According to MACE-MPA-0 (machine-learned potential), Sn3GeSi2N8 (Pm) (-2.4% equibiaxial strain in (001)) has a cell volume per atom of 13 Å³/atom.
At the PET-OMat-S (machine-learned potential) level, WCrO6 (Cmm2) shows a cell volume per atom of 14 Å³/atom.
At the GGA-PBEsol level, Be3CdS3Se (R3m) shows a cell volume per atom of 17 Å³/atom.
At the PET-OMat-S (machine-learned potential) level, CO2 (P6222) shows a cell volume per atom of 8 Å³/atom. When CO2 (Pa-3) is measured, the volume is 14.82 Å³/atom (150 K, diffraction).
At the PET-MAD-S 1.6 (machine-learned potential) level, BaSrTi2O6 (P4/mmm) (-1% equibiaxial strain in (110)) shows a cell volume per atom of 12 Å³/atom.
At the GGA-PBE level, GaB5N5P (P3m1) (+2.4% equibiaxial strain in (0001)) shows a cell volume per atom of 8 Å³/atom.
According to MACE-MPA-0 (machine-learned potential), Sn5Ge11 (Pmm2) (-0.75% equibiaxial strain in (010)) has a cell volume per atom of 26 Å³/atom.
According to PBE+U, Sr2ZrTiO6 (I4/m) has a cell volume per atom of 13 Å³/atom.
At the GGA-PBE level, Ba2YCu5S6 (C2/m) (-1.5% biaxial strain in the (100) plane) shows a cell volume per atom of 20 Å³/atom.
At the GGA-PBE level, Ge3SiO8 (P2/m) (-1% equibiaxial strain in (100)) shows a cell volume per atom of 9 Å³/atom.
According to r2SCAN+D3(BJ), SiSe2 (Ibam) has a cell volume per atom of 28 Å³/atom. In experiments on it, the volume is 28.25 Å³/atom (diffraction).
At the GGA-PBEsol level, Pb6SSe3Te2 (Pm) (-3% uniaxial strain along [001]) shows a cell volume per atom of 29 Å³/atom.
At the PET-OMAD-S (machine-learned potential) level, Pt2GeSi (Pmc21) shows a cell volume per atom of 16 Å³/atom.
At the GGA-PBE level, PbSi3 (P-4m2) shows a cell volume per atom of 25 Å³/atom.
At the rev-vdW-DF2 level, TaNb4CN4 (Amm2) (at 12 GPa) shows a cell volume per atom of 11 Å³/atom.
At the GGA-PBE level, Ni2AlAs (Pmn21) (+0.8% equibiaxial strain in (001)) shows a cell volume per atom of 14 Å³/atom.